Simulation summary

Within optB88-vdW, lithium yttrium rhodium oxide (Li₂YRhO₄) in P2/m is found to have a reciprocal of the direction-averaged inverse hole effective mass of 2.486 mₑ.
LiBC₄As₄ in P4̄3m was studied in PET-OMat-S (machine-learned potential), where its average volume per atom equals 31 A^3/atom.
Within HSE06, GaTi₄N₂S in P6̄m2 (lattice parameters set to Ti₄GaC₂S values) is found to have a calculated E_gap of 0.0 eV.
Within SevenNet-l3i5+D3(BJ) (machine-learned potential), LiSb₃O₄Br₂ in Amm2 is found to have an average volume per atom of 17 A^3/atom.
Mg3ZnO2S2 in Pmm2 was studied in r2SCAN, where its electron effective mass m* equals 0.31 mₑ.
Na3CrH6 in R-3 was studied in PET-OMat-S (machine-learned potential), where its ΔEf equals -0.2 eV atom⁻¹.
Zn₆SeTe₅ in P4̄m2 was studied in PET-OMat-S (machine-learned potential) (remark: doubtful), where its orientation-averaged phonon thermal conductivity at 300 K equals 8.852 W/(m·K), its lattice thermal conductivity perpendicular to the c axis at 300 K equals 9.229 W/(m·K), its lattice contribution to the c-axis thermal conductivity at 300 K equals 8.097 W/(m·K) and its mean κ_lat of the monoisotopic crystal at T = 300 K equals 9.084 W/(m·K).
CdZn₂Se₂Te in Cmc2₁ was studied in LDA, where its average volume per atom equals 25 A^3/atom.
Within r2SCAN, potassium aluminum tin oxide (KAlSnO₄) in I4̄ (remark: doubtful) is found to have a reciprocal of the direction-averaged inverse hole effective mass of 4.571 mₑ.
AlGa₂BN₄ in P4̄2m (-0.75% biaxial strain parallel to (001)) was studied in PBEsol (remark: without LO-TO splitting), where its top zone-centre optical mode equals 759 cm-1.
Within HISS, β-SrSi2 in I41/amd is found to have a calculated E_gap of 0.0 eV. Experimentally, SrSi2 (P4332) has a band gap of 0.04 eV (polycrystal, electrical transport).
Be₄HgSSe₄ in R3m was studied in r2SCAN, where its minimum optical phonon frequency ω_min at the Γ point (imaginary modes negative) equals 23.99 cm-1.
Zn₃PbSe₂Te₂ in Cm was studied in OFR2, where its average volume per atom equals 28 A^3/atom.
Within r2SCAN, nickel silicide (Ni₃Si) in Pm3̄m ([110], [001] shear strain component = +2.25%) (remark: without LO-TO splitting) is found to have a top zone-centre optical mode of 343 cm-1.
Within optPBE-vdW, Co₂Ru₂YLaB₄ in C222 is found to have a ΔEf of -0.5 eV atom⁻¹.
Within PET-OMat-S (machine-learned potential), In₂NiCu intermetallic in P4/mmm is found to have a ΔEf of 0.0 eV atom⁻¹.
Within rev-vdW-DF2, Hf4ON in Cmmm (on the lattice of Hf4CN) is found to have a calculated E_gap of 0.0 eV.
Within HISS, Cs₂GeF₂Cl₄ in I4/mmm (at 2 GPa) is found to have a calculated E_gap of 5.0 eV.
MoNi intermetallic in Pmma was studied in r2SCAN, where its minimum optical phonon frequency ω_min at the Γ point (imaginary modes negative) equals 61.58 cm-1.
Within PBEsol, orthorhombic NaBF₄ is found to have an average volume per atom of 12 A^3/atom. In the lab, NaBF4 (Cmcm) shows a volume of 12.11 Å³/atom (diffraction).
Within PBEsol, beryllium mercury lead arsenide (BeHgPb₂As₄) in I4̄2m (lattice parameters set to BeHgSn₂As₄ values) is found to have a mean density of states in a window of roughly ±0.2 eV centred on EF of 0.108 states/eV per atom.
Within r2SCAN, Nb₃W₅ intermetallic in Im3̄m is found to have an electron-phonon coupling constant λ of 0.208 and an electronic MFP λe (T = 300 K) of 22.28 nm.
Within r2SCAN, CsAg₅Bi₂ intermetallic in P3m1 is found to have a mean density of states in a window of roughly ±0.2 eV centred on EF of 0.330 states/eV per atom.
Within PBEsol, hexagonal LiO (+0.8% biaxial strain parallel to (101̄0)) is found to have an average volume per atom of 8 A^3/atom. In the lab, unstrained LiO (P63/mmc) shows a volume of 8.47 Å³/atom (diffraction).